First-principles data

Cu2CoSnSe4 (space group I-42m) (+1.2% biaxial strain in the (110) plane) was studied in PBEsol, where its volume equals 22 Å³/atom. In experiments on unstrained Cu2CoSnSe4 (I-42m), the volume is 22.72 Å³/atom (diffraction).
Within PBE, monoclinic W2MoGeSi5 (space group Cm, #8) is found to have a volume of 14 Å³/atom.
distorted inverse spinel LiCuVO4 (biaxial ε∥ = -3%, (010) plane) was studied in LDA (remark: doubtful: the cell isn't fully relaxed), where its volume equals 9 Å³/atom. In experiments on unstrained LiCuVO4 (Imma), the volume is 10.26 Å³/atom (diffraction).
Within rVV10, orthorhombic platinum molybdenum telluride (PtMo3Te8) (space group Pmm2, #25) (biaxial ε∥ = +1.5%, (010) plane) is found to have a volume of 27 Å³/atom.
Within PBE, rhombohedral VSi4C5 (space group R3m, #160) is found to have a volume of 11 Å³/atom.
Within r²SCAN+rVV10, monoclinic ordered GeS0.125Se0.875 (space group Pm, #6) is found to have a volume of 23 Å³/atom.
Within MACE-MPA-0 (machine-learned potential), trigonal Cu3PSb (space group P3m1, #156) (2 GPa) is found to have a volume of 16 Å³/atom.
Within rigid-ion Morse (force field), cubic SrTiO3 (space group Pm-3m) (-1.2% biaxial strain in the (110) plane) is found to have a volume of 12 Å³/atom. As measured, unstrained SrTiO3 (Pm-3m) has a volume of 11.91 Å³/atom (diffraction).
Within PBE, Mn3PdSb12 (space group P-1) is found to have a volume of 26 Å³/atom.
Zn2HfSnO6 (space group R3) was studied in SevenNet-l3i5 (machine-learned potential), where its volume equals 12 Å³/atom.
trigonal ordered Cd0.5Zn0.5S0.5Se0.5 (space group P3m1, #156) (biaxial ε∥ = +1%, (0001) plane) was studied in LDA, where its volume equals 23 Å³/atom.
Within PET-OMAD-S (machine-learned potential), Ga5P2As3 (space group Imm2) is found to have a volume of 22 Å³/atom.
Within PBEsol, trigonal ordered In0.5Sc0.5N (space group P3m1, #156) (3 GPa) is found to have a volume of 14 Å³/atom.
cubic perovskite PbZrO3 was studied in LAK, where its volume equals 15 Å³/atom. As measured, PbZrO3 (Pbam) has a volume of 14.27 Å³/atom (100 K, diffraction).
rhombohedral cadmium tin oxide (CdSnO3) (space group R32, #155) was studied in MACE-MPA-0+D3(BJ) (machine-learned potential), where its volume equals 13 Å³/atom.
monoclinic scandium tantalum chloride (ScTaCl8) (space group P2, #3) (biaxial ε∥ = +1%, (001) plane) was studied in PBE+D3(BJ) (remark: doubtful), where its volume equals 27 Å³/atom.